First-principles data

Q: What does r2SCAN meta-GGA give for SNAS (Sr3Al3Si2NbO14)?
A: The computed VBM–CBM gap is 4.5 eV.

Task: estimate the HISS result for KCuCl2 (R-3m, no. 166).
Answer: computed VBM–CBM gap 5.6 eV

Task: estimate the HSE06 hybrid DFT result for Nb2O5 (C2/m, no. 12).
Answer: computed VBM–CBM gap 4.1 eV
Measurements on Nb2O5 (phase not stated) find a band gap of 3.4 eV (approximate).

Task: estimate the HSE03 result for BaCdO2 (Pnma, no. 62).
Answer: computed VBM–CBM gap 2.1 eV

Task: estimate the r2SCAN meta-GGA result for Pd2Se3 (Pbcn, no. 60).
Answer: computed VBM–CBM gap 0.0 eV

Task: estimate the r2SCAN meta-GGA result for SrBi2HfS5O (P1, no. 1).
Answer: computed VBM–CBM gap 2.1 eV

Task: estimate the optB88-vdW result for CdHg2SSeTe (Imm2, no. 44).
Answer: computed VBM–CBM gap 0.0 eV

Q: What does GW (G0W0 from r²SCAN) give for the (100) surface of CaZrV2O8 (I-4m2, no. 119) (3.5 Å thick)?
A: The computed VBM–CBM gap is 6.2 eV.

Task: estimate the HSE06 hybrid DFT result for the (110) surface of Y3CoTe (P21/m, no. 11) (13.8 Å thick).
Answer: computed VBM–CBM gap 0.0 eV

Task: estimate the GGA-PBEsol result for TaVPd10 (C2/m, no. 12).
Answer: computed VBM–CBM gap 0.0 eV

Task: estimate the r²SCAN+SOC result for the (100) surface of LaRhPdGa2 (P4/nmm) (6.5 Å film).
Answer: computed VBM–CBM gap 0.0 eV

Task: estimate the HSEsol result for ordered AgAlS0.5Se1.5 (C2, no. 5).
Answer: computed VBM–CBM gap 2.4 eV

Q: What does r2SCAN meta-GGA give for LaIn2ScO6 (P1, no. 1)?
A: The computed VBM–CBM gap is 2.8 eV.

Task: estimate the HISS+SOC result for CsHO (Pnma, no. 62).
Answer: computed VBM–CBM gap 6.1 eV

Task: estimate the PBEsol+DMFT result for BaNiO3 (P63mc).
Answer: computed VBM–CBM gap 1.8 eV

Task: estimate the HSE06 hybrid DFT result for the (100) surface of Pt2Cu13 (P-1, no. 2) (10.6 Å thick).
Answer: computed VBM–CBM gap 0.0 eV

Task: estimate the HSE06 hybrid DFT result for the (100) surface of Rh4Ni5 (I4/mmm, no. 139) (3.9 Å thick).
Answer: computed VBM–CBM gap 0.0 eV

Q: What does HSE06 hybrid DFT give for Hf4Pt2NiPdGe4 (Cm, no. 8)?
A: The computed VBM–CBM gap is 1.1 eV.

Q: What does HSE06 hybrid DFT give for the (10-10) surface of CsK2At3 (P-3m1, no. 164) (18.1 Å thick)?
A: The computed VBM–CBM gap is 3.0 eV.

Task: estimate the sX-LDA result for the (111) surface of Rb2PdF6 (Fm-3m) (4.9 Å film).
Answer: computed VBM–CBM gap 5.3 eV

Q: What does r²SCAN+D4 give for the (0001) surface of Bi2S3 (R-3c, no. 167) (9.3 Å thick)?
A: The computed VBM–CBM gap is 1.4 eV.
Measurements on bulk Bi2S3 (orthorhombic, Pnma) find a band gap of 1.3 eV.

Task: estimate the HSE06 hybrid DFT result for ordered GaP0.5As0.5 (P-1, no. 2).
Answer: computed VBM–CBM gap 0.0 eV
When GaP0.5As0.5 (alloy, F-43m) is measured, the band gap is 2.05 eV.

Task: estimate the HSE06 hybrid DFT result for the (001) surface of pyrite-type PbO2 (Pa-3, no. 205) (5.4 Å thick).
Answer: computed VBM–CBM gap 1.6 eV
In experiments on bulk PbO2 (β, P42/mnm), the optical gap is 1.7 eV.

Task: estimate the GGA-PBEsol result for the (101) surface of CaNi4Si2 (I4/mcm, no. 140) (7.6 Å thick).
Answer: computed VBM–CBM gap 0.0 eV